- antifluorite K₂O (Fm3̄m): r2SCAN+rVV10 average volume per atom 21.1 Å³ per atom [measured: volume = 22.22 Å³/atom (diffraction)]
- InMn₂AsTe (I4mm): r2SCAN+rVV10 average volume per atom 25.2 Å³ per atom
- Cr₃B₂O₆ (C2/m): r2SCAN+U average volume per atom 12.3 Å³ per atom
- SnCrRb₂Cl₆ (I4/mmm): r2SCAN+U+rVV10 (remark: the magnetic order is undecided) largest atomic magnetic moment 3.46 μB, saturation magnetisation μ_0M_s 0.16 T, modulus of the electron spin polarization P(EF) 100 %, magnetic energy difference ΔE = E_other − EFM (lowest-energy other order) -0.2 meV per magnetic atom
- RhSi (P21/c): the RPA on formation and cohesion (on PBEsol's orbitals) RPA-calculated E_form -0.77 eV/atom, RPA atomization energy per atom 5.65 eV/atom [measured: RhSi (P213): formation enthalpy = -122.17 kJ/mol]
- SbSI (F4̄3m): DFT-HSE06 calculated minimum direct energy gap 2.23 eV [measured: SbSI (phase not stated): smallest direct gap = 2.03 eV (thermoabsorption)]
- MnAl2O5 (C2/c): r2SCAN+U crystallographic density Dx 4.36 g/cm3, E_hull (compound itself excluded from the hull) 13 meV/atom
- Be₁₈Co₂Mo₃ (Fd3̄m): DFT-r2SCAN B0 161 GPa
- KLi2WO3F3 (R3): r2SCAN+rVV10 average volume per atom 11.8 Å³ per atom
- Ni₆FeY₂ (R3̄m): DFT-r2SCAN calculated band gap Eg 0.00 eV
- Cr₃Fe₃S₈ (R3̄m): DFT-r2SCAN largest atomic magnetic moment 3.31 μB, saturation magnetisation μ_0M_s 0.20 T, modulus of the electron spin polarization P(EF) 47 %, magnetic energy difference ΔE = E_other − EFM (lowest-energy other order) -154 meV per magnetic atom
- AlMn₃TlO₈ (R3m): r2SCAN+rVV10 average volume per atom 14.2 Å³ per atom